First-principles data

According to r2SCAN with HSE06 band edges, a W-on-Bi antisite defect in Aurivillius-phase Bi2W2O9 (Pbcn) (in the growth that favours it most) (remark: further charges may be stable) has a defect formation energy at the valence band maximum (q = +3) of -5.75 eV and a defect formation energy at the valence band maximum (q = +2) of -3.03 eV.
According to r²SCAN, the 197Au Mössbauer spectrum of Cu4AuAl (C2/m) has a ΔEQ(Au) of 0.59 mm/s, a main component Vzz of the EFG tensor at Au of 5.19 ×10²¹ V/m² and an EFG asymmetry parameter η at the Au site of 0.64.
According to r2SCAN with HSE06 band edges, Al on Ge's site in AgAlGe2O6 (C2/c) (in equilibrium with the phases into which the crystal would decompose) (remark: further charges may be stable) has a defect formation energy at the valence band maximum (q = 0) of 0.72 eV and a defect formation energy at the valence band maximum (q = -1) of 2.05 eV.
According to r2SCAN+rVV10, Cmcm ZrSi2(010) on P4/nmm WO3(001) has an interfacial dipole of -1.85 eV.
At the r²SCAN level, Y8IrAu2 (C2/m) shows a magnitude of the Au quadrupole coupling constant of 285 MHz and a frequency of the uppermost Au NQR line of 149 MHz.
According to r2SCAN+U, CuIrF6 (C2/c) has a magnitude of the Ir quadrupole coupling constant of 670 MHz and a frequency of the uppermost Ir NQR line of 335 MHz.
According to r²SCAN, Na3Pa2NpN6 (C2/m) has a calculated smallest direct band-gap energy Eg,dir of 0.93 eV.
According to r²SCAN, MnCr2SbO8 (Cmmm) has a spin stiffness D of 409 meV Å² and an exchange stiffness constant Aex of 2.7 pJ/m.
At the r2SCAN+rVV10 level, HgZnTe2 (P-4m2) shows a main component Vzz of the EFG tensor at Hg of -5.16 ×10²¹ V/m², an EFG asymmetry parameter η at the Hg site of 0.00, a magnitude of the Hg quadrupole coupling constant of 48.3 MHz and a frequency of the uppermost Hg NQR line of 24.1 MHz.
According to HSE06 + spin-orbit coupling, p-type conduction in ordered Ca2Ge0.5Si0.5 (R-3m) has a thermoelectric power at 900 K and a carrier density of 1e+18 cm⁻³ of -354 μV/K, a thermoelectric power at 900 K and a carrier density of 1e+19 cm⁻³ of 501 μV/K, a thermoelectric power at 900 K and a carrier density of 1e+20 cm⁻³ of 524 μV/K and a thermoelectric power at 900 K and a carrier density of 1e+21 cm⁻³ of 328 μV/K.
According to r2SCAN with HSE06 band edges, a native O interstitial in CaSeO4 (I41/a) has a (+2/+1) double donor level above the valence band of 1.24 eV.
At the r2SCAN+rVV10 level, Rb2OsBr5Cl (I4mm) shows a main component Vzz of the EFG tensor at Os of 31.0 ×10²¹ V/m² and an EFG asymmetry parameter η at the Os site of 0.00.
According to r2SCAN+U, YVO3 (P21/c) has an average volume per atom of 11.2 Å³/atom. In the lab, YVO3 (Pnma) shows a volume of 11.14 Å³/atom (diffraction).
According to HSE06 + spin-orbit coupling, p-type conduction in GaS (P-6m2) has a maximum S²σ/τ at 900 K of 30 ×10¹⁰ W/(m K² s).
According to r2SCAN+rVV10, the 197Au Mössbauer effect in K8AuI3Br4 (R-3m) has a ΔEQ(Au) of 0.26 mm/s, a main component Vzz of the EFG tensor at Au of 2.46 ×10²¹ V/m² and an EFG asymmetry parameter η at the Au site of 0.00.
At the r²SCAN level, Sr3Al (P4/mmm) shows a density of states at the Fermi energy of 0.37 per eV per atom and a γ_bare of 3.48 mJ/(mol K²).
At the r2SCAN with HSE06 band edges level, a substitutional C impurity at the O site in BaSi6ON8 (Imm2) (in the growth that favours it most) shows a defect formation energy at the valence band maximum (q = +2) of -0.49 eV.
At the r²SCAN level, 14H-SiC (P3m1) shows a max. EO coefficient rij of 0.34 pm/V, a largest product of the cubed refractive index and the Pockels coefficient of 5.93 pm/V and a maximum electro-optic figure of merit n³r/ε (ε along the field) of 0.58 pm/V.
At the HSE level, Hf on Al's site next to a vacancy of O in θ-Al2O3 (C2/m) (remark: Hf_Al–v_O(+3) is lower with its parts further apart) shows an E_bind for (Hf_Al–Va_O)^+3 from Hf_Al^+1 + Va_O^+2 (> 0 is attractive) of -1.27 eV.
At the r²SCAN level, VCrFeGa (F-43m) shows an average volume per atom of 13.1 Å³/atom.
According to r²SCAN, Tl6RuO6 (R-3) has a spin stiffness D of 912 meV Å² and an exchange stiffness constant Aex of 3.1 pJ/m.
At the r²SCAN level, Zr2MnIr (P4/mmm) (remark: With all its spins parallel, the crystal lies 4.1 meV per spin above this order in r2SCAN, which is far less than in the model. So its spins don't follow the model, and none of these values can be relied on) shows an AFM ordering temperature (TN) of 1130 K, a magnetic ordering temperature in the mean-field approximation of 1500 K, a paramagnetic Curie temperature θp of 1250 K, a magnon bandwidth of 556 meV, a maximum spin-wave velocity of 52 km s⁻¹ and a smallest spin wave velocity of 39 km s⁻¹.
According to r²SCAN, V3PdAu (I4mm) has a magnitude of the Au quadrupole coupling constant of 162 MHz and a frequency of the uppermost Au NQR line of 81.2 MHz.
According to r²SCAN, the 197Au Mössbauer effect in VPt2Au (P4/mmm) has a ΔEQ(Au) of 0.77 mm/s and a main component Vzz of the EFG tensor at Au of 7.27 ×10²¹ V/m².
According to r²SCAN, Pt2RhSn (P4/mmm) has a main component Vzz of the EFG tensor at Pt of -15.2 ×10²¹ V/m² and an EFG asymmetry parameter η at the Pt site of 0.03.
At the r²SCAN level, a neutral vacant Zr site in Zr2AlC MAX phase (P63/mmc) (Zr-rich) (remark: ends as Al on Zr's site beside a vacancy of Al) shows a formation energy E_f of 4.24 eV.
According to r²SCAN, the 193Ir Mössbauer effect in Ni4IrZn3 (Pmma) has a ΔEQ(Ir) of 0.88 mm/s, a main component Vzz of the EFG tensor at Ir of 5.63 ×10²¹ V/m² and an EFG asymmetry parameter η at the Ir site of 0.28.
According to r²SCAN, Ba4Ag3Au (Pmm2) has a main component Vzz of the EFG tensor at Au of 10.7 ×10²¹ V/m², an EFG asymmetry parameter η at the Au site of 0.76, a magnitude of the Au quadrupole coupling constant of 142 MHz and a frequency of the uppermost Au NQR line of 77.3 MHz.
According to r²SCAN, the 193Ir Mössbauer effect in Sc3IrGa2AlGe2 (Amm2) has a ΔEQ(Ir) of -0.90 mm/s, a main component Vzz of the EFG tensor at Ir of -5.84 ×10²¹ V/m² and an EFG asymmetry parameter η at the Ir site of 0.13.
At the r2SCAN+rVV10 level, Na3Ce3SnS8 (R-3m) shows an average Na Bader charge of 0.86 e, an average Ce Bader charge of 1.90 e, an average Sn Bader charge of 1.57 e and an average S Bader charge of -1.23 e.
According to r2SCAN + spin-orbit coupling, Sr2MnPt3Sn4 (P-4m2) has an orbital magnetic moment of manganese with spins along c of 0.009 μ_B and a local orbital moment on Mn for spin quantisation along the a axis of 0.007 μ_B.
At the r2SCAN + spin-orbit coupling level, SrMnF6 (P-31c) shows an orbital magnetic moment of manganese with spins along c of -0.017 μ_B and a Mn orbital magnetic moment (spin quantization axis along [1 −1 0]) of -0.017 μ_B.